{"formula": "rhombohedral WS2", "case": "+3% shear deformation between [1-100] and [11-20]", "xc": "rev-vdW-DF2", "hole mass (harmonic mean over directions) [m_e]": 0.677, "energy relative to the unstrained cell [meV/atom]": 4.751, "shear stress [GPa]": 2.818, "lab value": "WS2 (single layer, P63/mmc): hole mass = 0.4 m_e (monolayer, film, 110 K, ARPES)"}
{"formula": "trigonal VPt2Se3Te3", "sg": "P3m1", "xc": "r2SCAN+D3(BJ)", "volume [Å³/atom]": 22.9}